DFT results

trigonal Hf2ZrNbS8 (P-3m1), -2% biaxial strain in the (0001) plane | PBE+D3(BJ) | density of states N(E) averaged over approximately E_F ± 0.4 eV 0.203 states/eV per atom | total energy per atom referenced to zero strain 9.655 meV/atom | mean biaxial stress (tension positive) -3.723 GPa
Sr2HfZrO6 (P4/mmm), at 2 GPa | PBEsol | V/N 13.8 Å³ per atom
tetragonal NbMoC (P4/nmm) | r²SCAN | density of states N(E) averaged over approximately E_F ± 0.2 eV 0.499 states/eV per atom
MnFePd6 (P4/mmm) | revPBE | net magnetization 1.11 Bohr magnetons per atom
boron nitride (BN), atomically thin sheet | r²SCAN | frequency of the lowest Γ-point optical mode (negative values denote imaginary frequencies) 829.0 cm^-1
B2NP (Cm) | PBEsol | V/N 8.6 Å³ per atom
orthorhombic Fe3Co2Ni (Cmmm), -1.5% uniaxial strain along [010] | PBE | density of states N(E) averaged over approximately E_F ± 0.2 eV 0.934 states/eV per atom | electron spin polarization in an energy window around E_F -71.83 % | largest single-site spin moment (m_max) 2.730 μ_B | total energy per atom referenced to zero strain 0.527 meV/atom | uniaxial stress (tension positive) -1.507 GPa
GaS (R-3m), +2.4% biaxial strain in the (0001) plane, other dimensions held | LDA (remark: without LO-TO splitting) | top zone-centre optical mode 348 cm^-1; vs experiment: GaS (3R rhombohedral R-3m): highest zone-centre phonon = 362 cm⁻¹ (film, Raman)
PtSbS3 (C2/m) | rev-vdW-DF2 | E_f -0.29 eV atom⁻¹
fluorite-type nickel disilicide, +3% biaxial strain in the (110) plane | PBEsol | density of states N(E) averaged over approximately E_F ± 0.2 eV 0.319 states/eV per atom | average Fermi velocity 6.437 10⁵ m/s | mean biaxial stress (tension positive) 7.064 GPa
δ-niobium nitride, at 3 GPa | PET-OMAD-S (machine-learned potential) | V/N 10.4 Å³ per atom; vs experiment: NbN (Fm-3m) at ambient pressure: volume = 10.47 Å³/atom (diffraction)
cubic potassium niobate (KNbO3) (Pm-3m), +0.75% biaxial strain in the (001) plane | HSE06@PBE (remark: doubtful: a single step from semilocal orbitals may not be sound here) | calculated E_gap 3.37 eV
trigonal barium cadmium tantalate (Ba3CdTa2O9) (P-3m1) | PBE | V/N 15.0 Å³ per atom
monoclinic FeCo2NiB4 (Pm), at 16 GPa | PBE | V/N 7.4 Å³ per atom
monoclinic Ca12GdAl14 (C2/m) | PBE+U | E_f -0.26 eV atom⁻¹
orthorhombic SnGeSi2O8 (Pmmm) | LDA | m_e* 0.32 m_0
monoclinic CoPtNi2 (C2/m) | PET-OMat-S (machine-learned potential) | E_f -0.04 eV atom⁻¹
1T-HfSe2 (P-3m1) | PBE+D3(BJ) | unit cell dimension a 3.713 Å | cell length c 6.081 Å | density ρ 7.697 g/cm^3 | average nearest-neighbor distance ⟨d_NN⟩ 2.666 Å; vs experiment: a = 3.742, c = 6.16 Å, density = 7.46 g/cm³
Pb2TiSnO6 (P4mm) | WC | calculated minimum direct band gap 2.078 eV
orthorhombic InGaAl4As6 (C222), +2.4% biaxial strain in the (001) plane | r²SCAN | unit cell dimension a 5.888 Å | b 17.60 Å | cell length c 5.615 Å | density ρ 4.234 g/cm^3 | average nearest-neighbor distance ⟨d_NN⟩ 2.493 Å | shortest center-to-vertex distance in the In coordination polyhedron 2.628 Å
trigonal Co2NiCu3 (P-3m1) | EAM (force field) | bulk modulus B 146 GPa
thortveitite-type indium germanate (C2/m), -2% uniaxial strain along [010] | PBEsol | calculated minimum direct band gap 2.028 eV; vs experiment: unstrained In2Ge2O7 (C2/m): band gap = 4.43 eV
monoclinic GeSiN2O (Cm), -3.6% biaxial strain in the (001) plane | PBEsol | V/N 12.2 Å³ per atom
olivine magnesium manganese silicate | r²SCAN | calculated gap between occupied and unoccupied bands at the sampled k-points (may overestimate the band gap, reported as 0 below 0.1 eV) 2.91 eV
C, sheet, -0.5% uniaxial strain in its plane, at right angles to a shortest lattice vector | GFN1-xTB (tight binding) (remark: doubtful: the k-mesh, or the interpolation on it, may be too coarse; without LO-TO splitting) | top zone-centre optical mode 1530 cm^-1
AuBiCr2O6 (R3) | r²SCAN | largest single-site spin moment (m_max) 2.830 μ_B
Pb2HfTiO6 (P4/mmm), on the lattice of Pb2HfZrO6 | PBEsol (remark: doubtful) | m_e* 0.77 m_0
cubic indium antimonide (InSb) (F-43m), on the lattice of GaSb | PBE | bulk modulus B 87 GPa; vs experiment: unstrained InSb (zincblende, F-43m): bulk modulus = 47 GPa
tetragonal PbAl2TiO6 (I-42m) | PBE | V/N 10.4 Å³ per atom
Li2Nb4O11 (C2/m), at 9 GPa | PBE+D3(BJ) | calculated E_gap 2.58 eV
ZrWO5 (I4mm) | PBEsol | calculated minimum direct band gap 1.327 eV
rhombohedral CsNaF2 (R-3m), +1.5% biaxial strain in the (0001) plane, other dimensions held | PBE | frequency of the lowest Γ-point optical mode (negative values denote imaginary frequencies) 56.83 cm^-1 | average electronic part of the relative permittivity 2.207 | static refractive index n(0) averaged over directions 1.486 | optical anisotropy Δn (n_e − n_o) -0.024